{"formula": "In3PAs2", "sg": "P3m1", "xc": "HSE06 hybrid DFT", "calculated E_g (direct) [eV]": 0.478, "experiment": "In3PAs2 (alloy, F-43m): band gap = 0.7 eV (0 K, transmission edge and photoluminescence)"}
{"formula": "zinc-blende copper monochloride", "case": "uniaxial [001] strain of +2%, laterally clamped", "xc": "HSE06 hybrid DFT", "calculated E_g (direct) [eV]": 2.409, "experiment": "unstrained CuCl (F-43m): band gap = 3.5 eV (direct, approximate)"}
{"formula": "Ba2HfZrO6", "sg": "P4/mmm", "case": "-1.6% biaxial strain in the (110) plane", "xc": "DFT (PBE)", "calculated E_g (direct) [eV]": 3.487}
{"formula": "Ag3 Bi2 S6 Sb1", "sg": "P-3m1, no. 164", "xc": "LDA (VWN)", "remark": "doubtful: the gap is so narrow that the bands may be crossed or inverted", "calculated E_g (direct) [eV]": 0.652}
{"formula": "Cd2 Mg1 Se4 Zn1", "sg": "P3m1, no. 156", "xc": "PBE+D3(BJ)", "calculated E_g (direct) [eV]": 1.057}
{"formula": "Sc3InAl2N6", "sg": "C2", "case": "-3% uniaxial strain along [001], other dimensions held", "xc": "DFT (PBEsol)", "calculated E_g (direct) [eV]": 1.639}
{"formula": "Ge1 Si3", "sg": "P3m1, no. 156", "xc": "HSE06 hybrid DFT", "calculated E_g (direct) [eV]": 1.402}
{"formula": "Ge1 Sb4 Sn1 Te8", "case": "2D form", "xc": "HSE06@PBE", "calculated E_g (direct) [eV]": 0.631}
{"formula": "Ge2 S5 Sb1 Sc1", "case": "2D form, +1% uniaxial strain along the shortest lattice vector", "xc": "HSE06 hybrid DFT", "calculated E_g (direct) [eV]": 1.189}
{"formula": "Au1 Br6 Na2 Y1", "sg": "Fm-3m, no. 225", "case": "constrained to the Na2YAuCl6 lattice", "xc": "DFT (PBE)", "calculated E_g (direct) [eV]": 2.305}
{"formula": "wurtzite cadmium(II) selenide", "xc": "mBJ", "calculated E_g (direct) [eV]": 2.025, "experiment": "band gap = 1.7 eV (hexagonal)"}
{"formula": "tungsten(IV) sulfide", "case": "2D form", "xc": "DFT (PBE)", "calculated E_g (direct) [eV]": 1.816}
{"formula": "β-quartz silicon(IV) oxide", "case": "uniaxial strain ε = +2% along [0001]", "xc": "PBE+D3(BJ)", "calculated E_g (direct) [eV]": 6.023, "experiment": "unstrained SiO2 (P42/mnm): optical gap = 8.75 eV (single crystal, 290 K, optical absorption threshold)"}
{"formula": "InB5N6", "sg": "Amm2", "xc": "DFT-LDA", "calculated E_g (direct) [eV]": 0.950}
{"formula": "Br2 Hf1 P2 Zr1", "case": "2D form, constrained to the HfZrP2Cl2 lattice", "xc": "HSE06@PBE", "calculated E_g (direct) [eV]": 2.780}
{"formula": "C3 Si1", "sg": "P3m1, no. 156", "case": "shear strain of +2.4% between the [0001] and [1-100] directions", "xc": "DFT (PBEsol)", "calculated E_g (direct) [eV]": 3.405}
{"formula": "AsSbSe2Te", "case": "sheet", "xc": "PBE0@PBE", "calculated E_g (direct) [eV]": 1.892}
{"formula": "Ga3 O6 Sc1", "sg": "R3, no. 146", "xc": "revPBE", "calculated E_g (direct) [eV]": 2.958}
{"formula": "diantimony trisulfide", "sg": "R-3m, no. 166", "xc": "PBE+D3(BJ)", "calculated E_g (direct) [eV]": 0.221, "experiment": "Sb2S3 (Pnma): smallest direct gap = 1.72 eV (single crystal, optical absorption)"}
{"formula": "lead zirconate titanate 50/50", "sg": "P4mm, no. 99", "case": "under biaxial strain of -2% in the (001) plane", "xc": "DFT (PBEsol)", "calculated E_g (direct) [eV]": 2.431}
{"formula": "ferroelectric sodium nitrite", "case": "-3.6% biaxial (100) strain at constant perpendicular cell length", "xc": "PBE0@PBE", "calculated E_g (direct) [eV]": 5.434, "experiment": "unstrained NaNO2 (Imm2): optical gap = 3.22 eV (77 K, optical absorption onset)"}
{"formula": "Ca1 Mg2 Sb2", "sg": "P-3m1, no. 164", "case": "under biaxial strain of +2.4% in the (10-10) plane", "xc": "DFT (PBEsol)", "calculated E_g (direct) [eV]": 1.460}
{"formula": "MgCd2Zn2S5", "sg": "R3m", "xc": "mBJ", "calculated E_g (direct) [eV]": 3.017}
{"formula": "LaYAl2O6", "sg": "P-3m1", "case": "on the lattice of LaYSc2O6", "xc": "DFT (PBE)", "calculated E_g (direct) [eV]": 2.894}